DFT results

Formula, Symmetry, System, Theory, Remark, Result, expt.
Mo2C, Pbcn, -, DFT-PBEsol, -, unit-cell parameter a 4.703 Å; b 6.007 Å; c 5.174 Å; theoretical density 9.266 g cm⁻³; average nearest-neighbor distance 2.081 Å; minimum distance between any two atoms 2.081 Å, "a = 4.737, b = 6.032, c = 5.202 Å (powder XRD, on the paper's own axes), density 9.06 g/cm³ (orthorhombic, X-ray density)"
orthorhombic Ta₂O₅, No. 65, "Cl dopant on an O site (ClO) (site 1 of 3), x_Cl = 5%", DFT-r2SCAN, "doubtful: the moment doesn't fit the electron count, so bands are partly filled on this k-mesh", theoretical widest band gap in the vicinity of the Fermi level 2.701 eV; theoretical gap between the highest occupied and lowest unoccupied levels 0.000 eV, undoped Ta2O5 (phase not stated): band gap 4.0 eV
GeTe, -, sheet, DFT-PBE, -, electron affinity χ 3.38 eV, -
monoclinic Ga₃Al₃Sb₃BiAs₂, No. 8, -, DFT-PBE, doubtful: the gap is so narrow that the bands may be inverted, average electron effective mass 0.02 m_0, -
triclinic AlGa₃TeSeS₂, No. 1, -, DFT-PBEsol, doubtful, mean atomic volume 25.6 Å3/atom, -
rhombohedral Li₆AgZn, No. 166, -, r2SCAN+SOC, -, density of electronic states g(E) within roughly 0.4 eV on either side of the Fermi level 0.389 states/eV per atom, -
hexagonal WPb₂, No. 180, -, DFT-PBEsol, doubtful: it includes the strain energy of another functional's geometry, E_f 1.06 eV atom⁻¹, -
monoclinic Hf₃S₄Se₂, No. 12, -, PBE+D3(BJ), -, minimum optical phonon frequency ω_min at the Γ point (imaginary modes negative) 51.09 cm^-1, -